RbSc5Te4Se4 [Cm], +3.6% biaxial strain in the (001) plane | DFT-r2SCAN | calculated minimum direct band gap 1.221 eV
ZnCu2GeS2Te2 [No. 5], (001) in-plane biaxial strain of +2.4% | DFT-r2SCAN | calculated minimum direct band gap 0.236 eV
C14H8S2 [No. 14] | GW (G₀W₀@PBEsol) | calculated minimum direct band gap 4.275 eV [experiment: optical gap 3.25 eV (powder, absorption edge in diffuse reflectance)]
Ag2ZnMgCs2S4 [No. 21] | HSEsol | calculated minimum direct band gap 3.126 eV | median optical transition energy E_med 6.921 eV
ScBiO4 [Cmmm] | evGW0@r2SCAN | calculated minimum direct band gap 2.102 eV | median optical transition energy E_med 8.467 eV
B5N3As2 [No. 8] | DFT (LDA) (remark: doubtful: the gap is so narrow that the bands may be crossed or inverted) | calculated minimum direct band gap 0.329 eV
cotunnite HfO2 [No. 62], +2% strain applied along the [010] axis | WC | calculated minimum direct band gap 3.559 eV [experiment: unstrained HfO2 (monoclinic, P21/c): smallest direct gap 5.61 eV (powder, 300 K, diffuse reflectance)]
ZnBaO2 [No. 152] | DFT-HSE06 | calculated minimum direct band gap 3.990 eV
C2H3AuClN [P21/m], at 1.5 GPa | evGW0@r2SCAN | calculated minimum direct band gap 5.799 eV
B3Al5As3Sb5 [No. 160] | r2SCAN0+SOC (remark: doubtful: the k-points may have missed a band edge, or a crossing of bands) | calculated minimum direct band gap 0.677 eV
CaCsP [No. 129] | B3LYP | calculated minimum direct band gap 3.013 eV
CsZn2I5 [C2] | DFT-PBEsol | calculated minimum direct band gap 3.070 eV
C4H10N4S2 [No. 2], at a pressure of 4 GPa | HSE06+D3 | calculated minimum direct band gap 4.578 eV
C2N2S [No. 61], (100) in-plane biaxial strain of +2% | HSE06+D3(BJ) | calculated minimum direct band gap 5.012 eV
scheelite-type MoSrO4 | HISS | calculated minimum direct band gap 5.954 eV | directionally averaged hole effective mass (harmonic mean) 2.320 m₀
LiO2Br [No. 138], in the unit cell of LiO2Cl | r2SCAN+D3(BJ) | calculated minimum direct band gap 1.681 eV
Zn2MgCl6 [No. 12], (001) in-plane biaxial strain of -2.25% | vdW-DF-cx | calculated minimum direct band gap 4.905 eV
Ag3InP2O8 [C2/m] | DFT-HSE06 | calculated minimum direct band gap 3.342 eV | directionally averaged hole effective mass (harmonic mean) 2.442 m₀
WBi2O6 [No. 12], (100) in-plane biaxial strain of -2% | DFT-HSE06 | calculated minimum direct band gap 3.160 eV
NaBiTi2O6 [C2/c] | LAK | calculated minimum direct band gap 3.985 eV [experiment: Bi0.5Na0.5TiO3 (rhombohedral perovskite, R3c): band gap 3.07 eV (powder, UV-vis absorption)]
C2H8ClNOGe [No. 2] | DD-RSH-CAM | calculated minimum direct band gap 8.057 eV
scheelite-type VLuO4 | DFT-HSE06 | calculated minimum direct band gap 4.137 eV [experiment: VLuO4 (I41/amd): band gap 3.79 eV (normal-incidence reflectance maximum)]
Mg3BaGe8O20 [No. 6] | DFT-HSE06 | calculated minimum direct band gap 4.372 eV | median optical transition energy E_med 12.24 eV
Zn5Hg3S6Te2 [No. 156], -0.5% strain applied along the [0001] axis | DFT-HSE06 | calculated minimum direct band gap 0.650 eV | E_strain 0.173 meV per atom | tension-positive uniaxial stress -0.457 GPa